Computed values

CdHgTe2 in P-4m2 / GGA-PBEsol / elastic constant C44: 19.95 GPa / Poisson's ratio (Hill average): 0.349 / longitudinal speed of sound in a polycrystal: 2.966 km/s / transverse speed of sound in a polycrystal: 1.427 km/s / elastic Debye temperature: 146.8 K
SrPbTi2O6 in P4/mmm, no. 123, on the lattice of SrCaTi2O6 / SevenNet-0 (machine-learned potential) / elastic constant C44: 93.80 GPa / Poisson's ratio (Hill average): 0.283 / longitudinal speed of sound in a polycrystal: 6.945 km/s / transverse speed of sound in a polycrystal: 3.817 km/s / elastic Debye temperature: 553.1 K
ordered Sc0.5In0.5N in R-3m, no. 166 / PET-MAD-S 1.6+D3(BJ) (machine-learned potential) / elastic constant C44: 95.49 GPa
K4ZnAs2 in R-3m / PET-MAD-S 1.6 (machine-learned potential) / elastic constant C44: 5.65 GPa / Poisson's ratio (Hill average): 0.277 / longitudinal speed of sound in a polycrystal: 3.494 km/s / transverse speed of sound in a polycrystal: 1.941 km/s / elastic Debye temperature: 194.6 K
LuGaAl2O6 in R3, no. 146 / MACE-MPA-0 (machine-learned potential) / elastic constant C44: 87.53 GPa / Poisson's ratio (Hill average): 0.294 / longitudinal speed of sound in a polycrystal: 6.944 km/s / transverse speed of sound in a polycrystal: 3.751 km/s / elastic Debye temperature: 575.8 K
CeRhAg2In3 in P-4m2 / MACE-MPA-0 (machine-learned potential) / elastic constant C44: 28.48 GPa
GaBP2 in P-4m2, no. 115 / LDA / elastic constant C44: 100.8 GPa
wurtzite mercury telluride in P6_3mc, no. 186 / PET-MAD-S 1.6+D3(BJ) (machine-learned potential) / elastic constant C44: 10.35 GPa / Poisson's ratio (Hill average): 0.359 / longitudinal speed of sound in a polycrystal: 2.759 km/s / transverse speed of sound in a polycrystal: 1.294 km/s / elastic Debye temperature: 132.7 K [observed: HgTe (F-43m): Poisson's ratio = 0.344 (isotropic average of measured elastic constants), longitudinal speed of sound = 2.76 km/s (298 K); HgTe (zincblende, F-43m): Debye temperature = 143 K (T → 0 limit, from elastic constants, ultrasonic pulse superposition)]
Hf5CN4 in R-3m, no. 166 / PET-OMat-S (machine-learned potential) / elastic constant C44: 168.9 GPa / Poisson's ratio (Hill average): 0.252 / longitudinal speed of sound in a polycrystal: 5.756 km/s / transverse speed of sound in a polycrystal: 3.313 km/s / elastic Debye temperature: 480.4 K
ordered AlSb0.5As0.25P0.25 in P-42m, no. 111 / PET-MAD-S 1.6 (machine-learned potential) / elastic constant C44: 45.07 GPa / Poisson's ratio (Hill average): 0.261 / Vickers hardness (empirical estimate): 5.173 GPa / longitudinal speed of sound in a polycrystal: 5.326 km/s / transverse speed of sound in a polycrystal: 3.029 km/s / elastic Debye temperature: 340.9 K
Co2Ag in P-3m1, no. 164 / PET-OMat-S (machine-learned potential) / elastic constant C44: 42.04 GPa / Poisson's ratio (Hill average): 0.324 / longitudinal speed of sound in a polycrystal: 4.795 km/s / transverse speed of sound in a polycrystal: 2.447 km/s / elastic Debye temperature: 344.6 K
HfGeN2 in P4/mmm, no. 123 / PET-MAD-S 1.6 (machine-learned potential) / elastic constant C44: 75.77 GPa / Poisson's ratio (Hill average): 0.280 / longitudinal speed of sound in a polycrystal: 6.041 km/s / transverse speed of sound in a polycrystal: 3.339 km/s / elastic Debye temperature: 488.9 K
CuAu-ordered In0.5Ga0.5Sb / SevenNet-l3i5 (machine-learned potential) / elastic constant C44: 17.43 GPa / Poisson's ratio (Hill average): 0.302 / Vickers hardness (empirical estimate): 2.242 GPa / longitudinal speed of sound in a polycrystal: 3.121 km/s / transverse speed of sound in a polycrystal: 1.663 km/s / elastic Debye temperature: 172.3 K
wurtzite zinc oxide in P6_3mc, no. 186 / MACE-MPA-0+D3(BJ) (machine-learned potential) / elastic constant C44: 33.89 GPa / Poisson's ratio (Hill average): 0.373 / longitudinal speed of sound in a polycrystal: 5.890 km/s / transverse speed of sound in a polycrystal: 2.648 km/s / elastic Debye temperature: 386.7 K [observed: C44 = 42.47 GPa, Poisson's ratio = 0.357 (zincite, polycrystal, 298 K, 99% dense, ultrasonic interferometry), longitudinal speed of sound = 6.4 km/s (zincite), transverse speed of sound = 2.833 km/s (wurtzite, single crystal, 293 K, Hill average from single-crystal constants, ultrasonic pulse), Debye temperature = 410 K (zincite, polycrystal, 298 K, from elastic constants, 99% dense)]
Cs2PdC2 in P-3m1 / PET-OMAD-S (machine-learned potential) / elastic constant C44: 3.03 GPa / Poisson's ratio (Hill average): 0.337
CoPtCu in I4mm, no. 107 / PET-OMat-S (machine-learned potential) / elastic constant C44: 109.1 GPa / Poisson's ratio (Hill average): 0.302 / longitudinal speed of sound in a polycrystal: 4.627 km/s / transverse speed of sound in a polycrystal: 2.465 km/s / elastic Debye temperature: 349.0 K